{"compound": "vacancy-ordered double perovskite Cs2SnCl6", "system": "biaxial ε∥ = -3%, (110) plane", "method": "PET-OMAD-S (machine-learned potential)", "remark": "without LO-TO splitting", "ω_max(Γ) [1/cm]": 299, "observed": "unstrained Cs2SnCl6 (vacancy-ordered double perovskite, Fm-3m): highest zone-centre phonon = 308 cm⁻¹ (powder, Raman spectroscopy)"}
{"compound": "Ga1 N4 Sc1 Y2", "space_group": "P2/m", "method": "PBEsol", "remark": "without LO-TO splitting", "ω_max(Γ) [1/cm]": 616}
{"compound": "Al3 N6 Sc2 Y1", "space_group": "C2/m", "method": "PBEsol", "remark": "without LO-TO splitting", "ω_max(Γ) [1/cm]": 696}
{"compound": "InFeO3", "space_group": "R-3c", "method": "SevenNet-0 (machine-learned potential)", "remark": "without LO-TO splitting", "ω_max(Γ) [1/cm]": 534}
{"compound": "Mg2HgZnS4", "space_group": "Cm", "method": "PET-OMat-S (machine-learned potential)", "remark": "without LO-TO splitting", "ω_max(Γ) [1/cm]": 347}
{"compound": "Cr1 Mo1 N2", "space_group": "P4/mmm", "method": "PBEsol", "remark": "without LO-TO splitting", "ω_max(Γ) [1/cm]": 511}
{"compound": "Br6 Ge1 Pb1", "space_group": "P312", "system": "lattice fixed to that of PbSnBr6", "method": "r2SCAN+D3(BJ)", "remark": "without LO-TO splitting", "ω_max(Γ) [1/cm]": 211}
{"compound": "C3 Ge5", "space_group": "P-43m", "system": "+2% axial strain in the [001] direction", "method": "PBEsol", "remark": "without LO-TO splitting", "ω_max(Γ) [1/cm]": 597}
{"compound": "β-H2CdO2", "method": "LDA", "remark": "without LO-TO splitting", "ω_max(Γ) [1/cm]": 3501, "observed": "highest zone-centre phonon = 3607 cm⁻¹ (powder, infrared absorption)"}
{"compound": "A-La2O3", "system": "biaxially strained by +3% in the (0001) plane, cell otherwise fixed", "method": "PBEsol", "remark": "without LO-TO splitting", "ω_max(Γ) [1/cm]": 421, "observed": "unstrained La2O3 (P-3m1): highest zone-centre phonon = 408 cm⁻¹ (single crystal, Raman spectroscopy)"}
{"compound": "Ag1 In1 O1", "space_group": "P4/mmm", "method": "PBEsol", "remark": "without LO-TO splitting", "ω_max(Γ) [1/cm]": 364}
{"compound": "trigonal Te", "space_group": "P3121", "system": "biaxial ε∥ = +0.8%, (0001) plane", "method": "PBE+D3", "remark": "without LO-TO splitting", "ω_max(Γ) [1/cm]": 127, "observed": "unstrained Te (trigonal, P3121): highest zone-centre phonon = 140 cm⁻¹ (300 K, Raman scattering)"}